Computed values

cesium tribromide (CsBr3) (R-3m); HSE06+BSE; E_b (lowest direct exciton) 3.204 eV; lowest dipole-allowed exciton energy 2.671 eV
uranium trioxide (UO3) (P212121); LAK (remark: doubtful: it includes the strain energy of another functional's geometry); enthalpy of formation -3.43 eV atom⁻¹ [observed: UO3 (phase not stated): formation enthalpy -294 kcal/mol (298 K)]
AuBaP (P-6m2); SevenNet-0 (machine-learned potential); volume per atom 26.5 Å³/atom
NbCs3O4 (Imm2), -1.5% equibiaxial strain in (001); HSE06; m_e* 0.54 m_0
CoCr8 (I4/mmm), [100] axis strained uniaxially by +1.2%; PBEsol; unit cell dimension c 2.811 angstrom; theoretical density 7.849 g/cm^3; nearest-neighbor distance averaged over all atoms 2.421 angstrom; shortest Cr–X distance (X in the first shell) 2.403 angstrom; maximum first-shell Cr–neighbour separation r_max 2.457 angstrom; average transverse strain -0.334 %
WK2Cl4I2 (I4/mmm); LAK; enthalpy of formation -1.34 eV atom⁻¹
PtCa8 (Fm-3m); PET-OMat-S (machine-learned potential) (remark: without LO-TO splitting); highest-frequency Γ mode without LO–TO splitting 211 cm⁻¹
W3Si2 (P4/mbm), -2% equibiaxial strain in (001); HSE06 (remark: doubtful); total energy per atom referenced to zero strain 14.20 meV atom⁻¹
IrNTe (P21/c); PBEsol; bulk modulus B_0 199 GPa
AlCr8 (I4/mmm); r2SCAN; enthalpy of formation 0.22 eV atom⁻¹
ordered Ga0.125Al0.875P0.25As0.75 (Pm), -2% equibiaxial strain in (100); LDA; hole effective mass (harmonic mean over directions) 0.255 m_0
AlCr4N3 (P63/mmc); MACE-MPA-0 (machine-learned potential); softest optical mode frequency at q = 0 (negative if unstable) 45.83 cm⁻¹
AuSn4InSb4 (P2), at 6 GPa; MGGAC; electronic density of states near the Fermi level (within about 0.2 eV) 0.435 states/eV per atom
AlRhNbLi (F-43m); r2SCAN; Hill-averaged Poisson ratio 0.263; v_L (polycrystal) 6.515 km/s; speed of sound (shear waves, polycrystal) 3.694 km/s; Debye temperature from elastic wave velocities 503.2 K
rock-salt mercury selenide (Fm-3m); LDA; volume per atom 22.1 Å³/atom [observed: HgSe (F-43m): volume 27.98 Å³/atom (diffraction)]
CdAsP (C2), under 2 GPa; PET-OMAD-S (machine-learned potential); volume per atom 19.7 Å³/atom